Calculated properties

We ran DFT (r2SCAN) on Ac1 O4 Ta1 [P2/c, monoclinic] and found that its volume is 15 Å3/atom.
We ran DFT (r2SCAN) on As1 Au2 Ca2 Zn1 [Pmc21, orthorhombic] (nonmagnetic calculation) and found that its volume is 21 Å3/atom.
We ran DFT (r2SCAN) on O4 Si1 Yb2 [C2/m, monoclinic] and found that its volume is 12 Å3/atom.
We ran r2SCAN+rVV10 on Ag1 F7 Tc1 [P-1, triclinic] and found that its volume is 15 Å3/atom.
We ran r2SCAN+rVV10 on B1 Bi1 O3 [P63mc, hexagonal] and found that its volume is 12 Å3/atom. In experiments on B1 Bi1 O3 (P21/c), the volume is 13.07 Å³/atom (diffraction).
When CuRe3Te4Br2 [P-1] is calculated with r2SCAN+rVV10, the volume is 26 Å3/atom.
When Te [I41/amd, tetragonal] is calculated with DFT-PBE, the volume is 32 Å3/atom. Experimentally, Te (P3221) has a volume of 33.77 Å³/atom (diffraction).
We ran DFT (r2SCAN) on Cd1 Hg2 In1 [C222, orthorhombic] and found that its volume is 25 Å3/atom.
When SrTi(BO3)2 [R-3] is calculated with r2SCANh, the volume is 11 Å3/atom.
We ran r2SCAN+rVV10 on Ag2 Cl4 Li1 Na1 [P3m1, trigonal] and found that its volume is 20 Å3/atom.
We ran DFT-PBE on Cs4 Eu1 Si2 Te6 [P-31m, trigonal] and found that its volume is 46 Å3/atom.
We ran r2SCAN+U on F6 In1 Ni1 [P312, trigonal] and found that its volume is 12 Å3/atom.